Compound  Symmetry  Theory  Result  lab value
La(N3)F2  P21/m  r²SCANh  calculated smallest valence-to-conduction band separation at the same k-point 5.47 eV; calculated electronic band gap Eg with SOC included 5.33 eV; theoretical density 3.76 g/cm³; decomposition energy ΔEd (compound minus competing phases) 201 meV/atom  -
monoclinic Fe7Ge3S13  Cc, #9  HSE06  calculated smallest valence-to-conduction band separation at the same k-point 2.22 eV  -
triclinic Cs4TlZr7Ti4Nb7O42  P1, #1  r²SCANh  calculated smallest valence-to-conduction band separation at the same k-point 4.64 eV; theoretical density 4.31 g/cm³; decomposition energy ΔEd (compound minus competing phases) 66 meV/atom  -
HfO2  C2/m  PBE0  calculated smallest valence-to-conduction band separation at the same k-point 7.68 eV; calculated electronic band gap Eg with SOC included 7.35 eV; theoretical density 8.02 g/cm³; decomposition energy ΔEd (compound minus competing phases) 63 meV/atom  HfO2 (monoclinic, P21/c): smallest direct gap 5.61 eV (powder, 300 K, diffuse reflectance); HfO2 (phase not stated): band gap 5.9 eV, density 10.2 g/cm³
orthorhombic ZrSnO4  Pmmm, #47  HSE06  calculated smallest valence-to-conduction band separation at the same k-point 3.66 eV  -
orthorhombic InSnI3  Pnma, #62  HSE06  calculated smallest valence-to-conduction band separation at the same k-point 1.54 eV  -
XeF2  P63/mmc  HSE06+D3  calculated smallest valence-to-conduction band separation at the same k-point 5.14 eV; theoretical density 3.57 g/cm³; decomposition energy ΔEd (compound minus competing phases) 29 meV/atom  XeF2 (tetragonal, I4/mmm): density 4.32 g/cm³ (calculated from crystal structure)
monoclinic Ga2Al2Sb3As  C2, #5  r²SCANh  calculated smallest valence-to-conduction band separation at the same k-point 1.54 eV; calculated electronic band gap Eg with SOC included 1.25 eV; theoretical density 4.83 g/cm³; decomposition energy ΔEd (compound minus competing phases) 39 meV/atom  -